## 1T-palladium diselenide (space group P-3m1)
optB88-vdW results
remark: doubtful: it includes the strain energy of another functional's geometry
heat of formation: -0.27 eV/atom

## intermetallic VNb7 (space group P4/mmm)
HSE06 results
heat of formation: 0.04 eV/atom

## HfZr2S2Te3Se (space group P1), Cm order with 44% unlike pairs
rVV10 results
mean density of states in a window of roughly ±0.4 eV centred on EF: 0.244 states/eV per atom

## Hf2S7SeZr2 (space group Cm)
MACE-MPA-0 (machine-learned potential) results
K0: 37 GPa

## calcium scandium silver sulfide Ca2ScAgS4 (space group P2/m), -1.2% uniaxial strain along [100]
r2SCAN results
directional harmonic mean hole mass ⟨1/mh*⟩⁻¹: 0.602 m₀
E_strained − E_unstrained: 1.001 meV per atom
uniaxial stress (+ tensile, − compressive): -1.198 GPa

## hafnium niobium vanadium nitride Hf2NbVN4 (space group P-1), P-1 order with 80% unlike pairs
HSEsol results
remark: doubtful: it includes the strain energy of another functional's geometry
energy difference ΔE with respect to the Cm ordered configuration: -7.875 meV per atom

## Y3Sc3Al2N8 (space group R3m)
r2SCAN results
computed energy gap: 0.50 eV

## Bi6S2Te7 (space group C2/m)
LDA results
computed minimum vertical band gap: 0.310 eV

## MnAlGe (manganese aluminum germanide) (space group Pmmn), spins parallel
r2SCAN results
computed energy gap: 0.00 eV
experiment: MnAlGe (P4/nmm): band gap 0 eV (metallic, no gap)

## intermetallic CrRu2Rh6 (space group C2/m), +2.4% biaxial strain in the (001) plane
HSEsol results
mean density of states in a window of roughly ±0.2 eV centred on EF: 0.771 states/eV per atom
E_strained − E_unstrained: 28.08 meV per atom
half-trace of the in-plane stress tensor (compression negative): 13.67 GPa

## intermetallic Ir7Sn (space group Fm-3m), +1.6% uniaxial strain along [110]
PBEsol results
volume: 14.8 A^3/atom

## Pb3O4 (trilead tetraoxide) (space group Pbam), -1% biaxial strain in the (001) plane
HSE06 results
computed energy gap: 2.00 eV
experiment: unstrained Pb3O4 (red lead, P42/mbc): band gap 2.14 eV